First-principles data

DFT-PBEsol gives Lu2VMnC3 (Cm) a modulus of rigidity (G) of 111 GPa and a Young's modulus E of 273 GPa. r2SCAN+rVV10 predicts that NiCoSnS4 (P4/nmm) has a heat of formation of -0.20 eV/atom. r2SCAN+rVV10 gives InAlHfO₅ (P-1, triclinic) a theoretical smallest direct band-gap energy E_g,dir of 4.00 eV. r2SCAN+rVV10 gives Sc₃MgPtP₅ (P3m1, trigonal) a heat of formation of -1.23 eV/atom. r2SCAN+rVV10 predicts that Au₄Bi₂S (Cmmm, orthorhombic) has a volume of 21.8 Å3/atom. DFT-r2SCAN predicts that Ge (P2₁, monoclinic) has a heat of formation of 0.18 eV/atom. DFT-r2SCAN predicts that MnAlSi (P4/mmm, tetragonal) has a theoretical smallest direct band-gap energy E_g,dir of 0.62 eV. r2SCAN+rVV10 gives Sn₂Sb (R-3m, rhombohedral) a theoretical energy gap of 0.00 eV. vdW-DF-cx gives Ac₂NI₃ (P-1, triclinic) a volume of 34.1 Å3/atom. r2SCAN+rVV10 predicts that GeTeS (Cc, monoclinic) has a theoretical energy gap of 1.18 eV. DFT-r2SCAN predicts that FePt (Imma) has a volume of 13.9 Å3/atom. When FePt (P4/mmm) is measured, the volume is 13.80 Å³/atom (diffraction). derived from the RPA on the volume (on r2SCAN's orbitals) gives Li₂MgCdHfO₅ (C2, monoclinic) a density (RPA) of 6.44 g/cm3. r2SCAN+rVV10 gives CrFe3As3 (C2/m) a heat of formation of -0.10 eV/atom. DFT-HSE06 predicts that AlTaO₄ (I4₁md, tetragonal) has a heat of formation of -3.00 eV/atom. r2SCAN+rVV10 predicts that YTaF₈ (Pc, monoclinic) has a theoretical smallest direct band-gap energy E_g,dir of 5.54 eV. DFT-r2SCAN predicts that La₂Ge₂VN₅ (P2₁2₁2₁, orthorhombic) has a total magnetic moment per atom of 0.00 μB per atom. DFT-r2SCAN predicts that BeMnF₆ (P2₁/c, monoclinic) (remark: the magnetic order is undecided) has a highest magnetic moment on any atom of 2.32 Bohr magnetons, a saturation magnetisation μ_0M_s of 0.35 T and an energy by which FM order is favored over the best competing order of -1 meV per magnetic atom. r2SCAN+rVV10 gives the chalcopyrite-type ZnSnSb₂ (112) surface (remark: may be polar) a γ_surf of 0.68 J/m^2. r2SCAN+rVV10 gives CuCoCr₂Te₆ (Imma, orthorhombic) a volume of 24.5 Å3/atom. DFT-r2SCAN predicts that ZnGaAlO₄ (P3m1, trigonal) has a heat of formation of -2.35 eV/atom. r2SCAN+U predicts that AgMnFeO₄ (P2/m, monoclinic) has a theoretical energy gap of 0.81 eV. DFT-r2SCAN predicts that Cu₂IBr (I-42d, tetragonal) has a heat of formation of -0.26 eV/atom. DFT-r2SCAN predicts that the (2-1-12) surface of BaBi2O6 (P-31m) has a γ_surf of 0.84 J/m^2. r2SCAN+U+rVV10 gives Cs4Ag2CuCdF12 (Pmmm) a volume of 16.8 Å3/atom.